Computed values

PBE+D3 run on AgInSTe in No. 160, neutral antisite silver on the sulfur sublattice (Ag_S), 28-atom cell finished: electronic DOS in a window of about ±0.4 eV centered on the Fermi energy = 0.366 states/eV per atom
GGA-PBE run on (11-20) Hg2Zn2Se2TeS surface in No. 160, 4.3 Å film finished: surface energy σ = 0.07 J m-2
vdW-DF-cx run on MnP-type RhGe finished: calculated VBM–CBM gap = 0.00 eV [experiment: band gap 0 eV (a metal, no gap)]
GGA-PBE run on FeB-type TiSi, bismuth substituting for silicon (Bi_Si), 25% Bi finished: electronic DOS in a window of about ±0.4 eV centered on the Fermi energy = 0.533 states/eV per atom
revTPSS run on SrLaGaO4 in No. 107, silicon substituting for gallium (Si_Ga), 1 in 5 (remark: doubtful: it includes the strain energy of another functional's geometry) finished: substitution energy = -0.80 eV
GGA-PBE run on (100) FeCl2 surface in No. 136, 11.9 Å film (remark: not the ground state) finished: spin polarization around the Fermi energy = -100 %, largest on-site spin moment = 3.421 Bohr magnetons
GGA-PBEsol run on CsSeO4 in No. 141 finished: lattice parameter a = 5.714 Å, cell parameter along the c axis = 14.60 Å, density = 3.846 g/cm3, mean NN distance = 1.897 Å, minimum distance between any two atoms = 1.658 Å
GGA-PBE run on ZrTi2PdSi4 in No. 6, gold substituting for palladium (Au_Pd), 1 in 4 finished: electronic DOS in a window of about ±0.4 eV centered on the Fermi energy = 0.620 states/eV per atom
PBE+D3 run on SrZnAlSi2 in No. 156 (remark: doubtful: it includes the strain energy of another functional's geometry) finished: formation energy from the elements = -0.22 eV per atom
GGA-PBEsol run on (100) ordered Ta0.5Nb0.5C surface in No. 12, 4.4 Å film finished: mean NN distance = 2.134 Å, film thickness (nucleus to nucleus) = 2.326 Å, minimum distance between any two atoms = 2.099 Å
r2SCAN meta-GGA run on BaNa2S2 in No. 164, neutral sulfur interstitial (S_i), 30-atom cell finished: calculated maximum bandgap in the neighbourhood of the Fermi energy = 3.080 eV, calculated HOMO-LUMO energy gap ΔEHL = 3.080 eV
vdW-DF2 run on LaBi3 in Pm-3m, (111) surface, 5.8 Å film finished: calculated VBM–CBM gap = 0.00 eV
GGA-PBE run on ordered CdSe0.2Te0.8 in No. 160 finished: calculated maximum bandgap in the neighbourhood of the Fermi energy = 0.341 eV, calculated HOMO-LUMO energy gap ΔEHL = 0.341 eV [experiment: CdSe0.2Te0.8 (alloy, F-43m): band gap 1.43 eV (photoluminescence)]
PET-MAD-S 1.6 (machine-learned potential) run on (010) LiSbSe2 surface in No. 8, 11.2 Å film finished: surface energy σ = 0.14 J m-2
GGA-PBEsol run on TaMoIr2Si2 in No. 26 finished: mean atomic volume = 14.3 Å³/atom
GGA-PBE run on (0001) C40 NbSi2 surface in No. 181, 8.8 Å film finished: work function = 4.00 eV [experiment: NbSi2 (P6222): work function 4.34 eV]